Sc3Zn3N5 (P6_3/mmc, No. 194); DFT (r2SCAN); calculated VBM–CBM gap: 0.40 eV
Ba2CuTa3O10 (P4/mmm); hybrid DFT (HSE06); calculated VBM–CBM gap: 1.47 eV
AgBO2 (Cc), start: r²SCAN; GW (G0W0@r²SCAN); calculated VBM–CBM gap: 3.40 eV
mullite-type Ga4Bi2O9; hybrid DFT (HSE06); calculated VBM–CBM gap: 4.20 eV; vs experiment: band gap 2.75 eV (powder)
thallium indium sulfide-III (P6_3/mmc, No. 194); evGW0; calculated VBM–CBM gap: 1.19 eV; vs experiment: TlInS2 (monoclinic layered, C2/c): band gap 2.23 eV (300 K, optical measurements)
ordered Cd0.75Zn0.25Te (I-42m, No. 121); HSE06 with spin-orbit coupling; calculated VBM–CBM gap: 1.41 eV
ordered Sn0.8Ge0.2O (P4/n, No. 85); hybrid DFT (HSE06); calculated VBM–CBM gap: 0.85 eV
PbY5Al12N18 (Pm), no spin; r²SCANh; calculated VBM–CBM gap: 1.26 eV
Zr6Bi2O15 (P-1, No. 2); hybrid DFT (HSE06); calculated VBM–CBM gap: 3.55 eV
VGaI2Cl (Cmcm, No. 63); hybrid DFT (HSE06); calculated VBM–CBM gap: 2.74 eV
NbBaKS4 (Pnma, No. 62); HSEsol; calculated VBM–CBM gap: 2.96 eV
Zn(NH2)2 (I-42d); hybrid DFT (HSE06); calculated VBM–CBM gap: 3.82 eV